Mg₃Y₃PtCu₂ in P6̄2m, under 4 GPa pressure by OFR2 -> average volume per atom 19.9 A^3/atom
ZrHf₂Zn₃ in P4/mmm by DFT (PBEsol) -> average volume per atom 17.5 A^3/atom
C₂Cl₁₆Si₆ in P1̄, under 4.5 GPa pressure by PET-MAD-S 1.6+D3(BJ) (machine-learned potential) -> average volume per atom 20.2 A^3/atom
SnGeSe₄ in P4̄2c by DFT (LDA) (remark: doubtful: it relaxed to a cell whose proportions differ from the given one's by over 8%) -> average volume per atom 26.6 A^3/atom
Nb₂Se₃ in P2₁/m, ε_biax = +3.6% in the (100) plane by GFN1-xTB (tight binding) -> average volume per atom 19.0 A^3/atom; vs observed: unstrained Nb2Se3 (P21/m): volume = 20.02 Å³/atom (diffraction)
Al₃BAs₃Sb in Amm2 by PET-OMat-S (machine-learned potential) -> average volume per atom 22.4 A^3/atom
Zr3VAu2 in Cm by PET-MAD-S 1.6 (machine-learned potential) (remark: doubtful: it relaxed to a cell whose proportions differ from the given one's by over 8%) -> average volume per atom 19.4 A^3/atom
C₁₈H₁₂N₄ in P1̄, ε_biax = +3% in the (001) plane by PET-OMat-S+D3(BJ) (machine-learned potential) -> average volume per atom 10.9 A^3/atom; vs observed: unstrained C18H12N4 (P-1): volume = 11.19 Å³/atom (295 K, diffraction)
W2FePt9 in P4/mmm by hybrid DFT (HSE06) -> average volume per atom 15.1 A^3/atom
anti-CdI2-type Ti₂O, +1% strain applied along the [0001] axis by PET-OMat-S (machine-learned potential) -> average volume per atom 12.4 A^3/atom
V2Se3 in R-3c by DFT (PBEsol) -> average volume per atom 17.6 A^3/atom
NaMnAsO₄ in I4̄ by HSEsol -> average volume per atom 15.5 A^3/atom; vs observed: NaMnAsO4 (Pnma): volume = 12.76 Å³/atom (diffraction)
ZnGeSb in P3̄m1 by DFT (r2SCAN) -> average volume per atom 26.9 A^3/atom
B19 TiPt in Pmma by DFT (r2SCAN) -> average volume per atom 15.4 A^3/atom; vs observed: TiPt (Pm-3m): volume = 16.26 Å³/atom (diffraction)
Ca2NbO4 in I4/mmm by DFT (r2SCAN) -> average volume per atom 13.5 A^3/atom
BaAgInGa₂ in Imm2 by SevenNet-l3i5 (machine-learned potential) -> average volume per atom 25.3 A^3/atom